First-principles data

r²SCAN gives Pd2Cu [P63/mmc, hexagonal] a ρab (phonon-limited, 300 K) of 6.251 μΩ-cm, a phonon-limited electrical resistivity ρc at room temperature of 8.503 μΩ-cm, a λep of 0.232 and an electronic mean free path at room temperature of 12.61 nm.
r²SCAN predicts that Mg3ZrIr4 [P4/mmm, tetragonal] has a ρab (phonon-limited, 300 K) of 4.804 μΩ-cm, a phonon-limited electrical resistivity ρc at room temperature of 4.071 μΩ-cm, a λep of 0.153 and an electronic mean free path at room temperature of 26.10 nm.
When Ta0.5V0.5 (alloy, Im-3m) is measured, the electron–phonon coupling constant is 0.558 (by McMillan's formula, McMillan formula). PBEsol gives TaV [P4/nmm, tetragonal] (2:2 superlattice) a ρab (phonon-limited, 300 K) of 26.97 μΩ-cm, a phonon-limited electrical resistivity ρc at room temperature of 30.52 μΩ-cm, a λep of 1.281 and an electronic mean free path at room temperature of 1.809 nm.
PBEsol gives LaPd2Au4 [I4/mmm] (on the lattice of SrPd2Au4) a ρab (phonon-limited, 300 K) of 10.38 μΩ-cm, a phonon-limited electrical resistivity ρc at room temperature of 27.23 μΩ-cm, a λep of 0.217 and an electronic mean free path at room temperature of 13.40 nm.
r²SCAN predicts that BaLaZn2Sn2 [P-3m1, trigonal] has a ρab (phonon-limited, 300 K) of 74.82 μΩ-cm, a phonon-limited electrical resistivity ρc at room temperature of 3284 μΩ-cm, a λep of 0.480 and an electronic mean free path at room temperature of 3.817 nm.
PBEsol gives La2SnSe [R-3m, rhombohedral] (remark: doubtful) a ρab (phonon-limited, 300 K) of 64.75 μΩ-cm, a phonon-limited electrical resistivity ρc at room temperature of 114.0 μΩ-cm, a λep of 0.293 and an electronic mean free path at room temperature of 6.777 nm.
r²SCAN gives Ca2AgAl7 [P-4m2, tetragonal] (lattice parameters set to La2AgAl7 values) a ρab (phonon-limited, 300 K) of 14.44 μΩ-cm, a phonon-limited electrical resistivity ρc at room temperature of 69.56 μΩ-cm, a λep of 0.311 and an electronic mean free path at room temperature of 10.97 nm.
r²SCAN gives Y3HfAl8 [P3m1, trigonal] (lattice parameters set to Sc3HfAl8 values) a ρab (phonon-limited, 300 K) of 24.98 μΩ-cm, a phonon-limited electrical resistivity ρc at room temperature of 37.13 μΩ-cm, a λep of 0.271 and an electronic mean free path at room temperature of 8.233 nm.
r²SCAN predicts that Ta3Mo4 [R3m, rhombohedral] has a ρab (phonon-limited, 300 K) of 6.105 μΩ-cm, a phonon-limited electrical resistivity ρc at room temperature of 6.881 μΩ-cm, a λep of 0.231 and an electronic mean free path at room temperature of 16.12 nm.
r²SCAN predicts that SrCu2Sn [R-3m, rhombohedral] has a ρab (phonon-limited, 300 K) of 14.72 μΩ-cm, a phonon-limited electrical resistivity ρc at room temperature of 56.46 μΩ-cm, a λep of 0.369 and an electronic mean free path at room temperature of 10.48 nm.
r²SCAN predicts that Ru6GeSi2 [P-6, hexagonal] has a ρab (phonon-limited, 300 K) of 160.0 μΩ-cm, a phonon-limited electrical resistivity ρc at room temperature of 63.77 μΩ-cm, a λep of 0.564 and an electronic mean free path at room temperature of 2.277 nm.
As measured, unstrained LuNi2B2C (I4/mmm) has a resistivity of 46.8 μΩ cm (single crystal, in the basal plane, 295 K, in-plane resistivity), a resistivity of 36 μΩ cm (single crystal, 300 K, dc transport) and an electron–phonon coupling constant of 1.14 (single crystal, by McMillan's formula, from Tc and the Debye temperature). PBEsol predicts that LuNi2B2C [I4/mmm, tetragonal] (uniaxially strained by +1.5% along [001]) has a ρab (phonon-limited, 300 K) of 40.21 μΩ-cm, a phonon-limited electrical resistivity ρc at room temperature of 38.75 μΩ-cm, a λep of 1.058 and an electronic mean free path at room temperature of 3.162 nm.
r²SCAN predicts that YRhNiB2C [I-4m2] has a ρab (phonon-limited, 300 K) of 13.74 μΩ-cm, a phonon-limited electrical resistivity ρc at room temperature of 13.62 μΩ-cm, a λep of 0.200 and an electronic mean free path at room temperature of 17.18 nm.
r²SCAN gives Ti4CuAg [P4/mmm] (on the lattice of Ti4AuAg) a ρab (phonon-limited, 300 K) of 43.84 μΩ-cm, a phonon-limited electrical resistivity ρc at room temperature of 58.39 μΩ-cm, a λep of 0.350 and an electronic mean free path at room temperature of 4.719 nm.
PBEsol gives Nb3Mo3CuAl [R3, rhombohedral] (remark: doubtful) a ρab (phonon-limited, 300 K) of 158.9 μΩ-cm, a phonon-limited electrical resistivity ρc at room temperature of 129.7 μΩ-cm, a λep of 1.199 and an electronic mean free path at room temperature of 1.083 nm.
PBEsol predicts that ScCu2Ga4 [R-3m, rhombohedral] (lattice parameters set to ScIr2Ga4 values) has a ρab (phonon-limited, 300 K) of 21.45 μΩ-cm, a phonon-limited electrical resistivity ρc at room temperature of 26.30 μΩ-cm, a λep of 0.510 and an electronic mean free path at room temperature of 6.228 nm.
r²SCAN gives CaRh2GaSi [I4mm] a ρab (phonon-limited, 300 K) of 18.95 μΩ-cm, a phonon-limited electrical resistivity ρc at room temperature of 10.72 μΩ-cm, a λep of 0.274 and an electronic mean free path at room temperature of 10.10 nm.
r²SCAN gives Zr4GeC2As [P-6m2, hexagonal] a ρab (phonon-limited, 300 K) of 26.99 μΩ-cm, a phonon-limited electrical resistivity ρc at room temperature of 96.70 μΩ-cm, a λep of 0.365 and an electronic mean free path at room temperature of 6.406 nm.
PBEsol gives Ti2C [P42/mnm, tetragonal] (lattice parameters set to Zr2C values) a ρab (phonon-limited, 300 K) of 75.03 μΩ-cm, a phonon-limited electrical resistivity ρc at room temperature of 47.64 μΩ-cm, a λep of 0.551 and an electronic mean free path at room temperature of 2.103 nm.
r²SCAN predicts that Ti2NbSi2 [P4/mbm, tetragonal] has a ρab (phonon-limited, 300 K) of 21.72 μΩ-cm, a phonon-limited electrical resistivity ρc at room temperature of 15.21 μΩ-cm, a λep of 0.230 and an electronic mean free path at room temperature of 9.608 nm.
r²SCAN gives WRh2Al [P4/mmm] a ρab (phonon-limited, 300 K) of 9.163 μΩ-cm, a phonon-limited electrical resistivity ρc at room temperature of 5.771 μΩ-cm, a λep of 0.217 and an electronic mean free path at room temperature of 24.18 nm.
r²SCAN gives HfTiMoNi [P4mm, tetragonal] a ρab (phonon-limited, 300 K) of 24.56 μΩ-cm, a phonon-limited electrical resistivity ρc at room temperature of 32.82 μΩ-cm, a λep of 0.537 and an electronic mean free path at room temperature of 4.360 nm.
r²SCAN predicts that ZrVAl2 [P4/mmm, tetragonal] has a ρab (phonon-limited, 300 K) of 19.53 μΩ-cm, a phonon-limited electrical resistivity ρc at room temperature of 24.48 μΩ-cm, a λep of 0.441 and an electronic mean free path at room temperature of 6.789 nm.
r²SCAN gives Ta4Nb3V [P4/mmm, tetragonal] a ρab (phonon-limited, 300 K) of 21.86 μΩ-cm, a phonon-limited electrical resistivity ρc at room temperature of 30.45 μΩ-cm, a λep of 1.226 and an electronic mean free path at room temperature of 2.294 nm.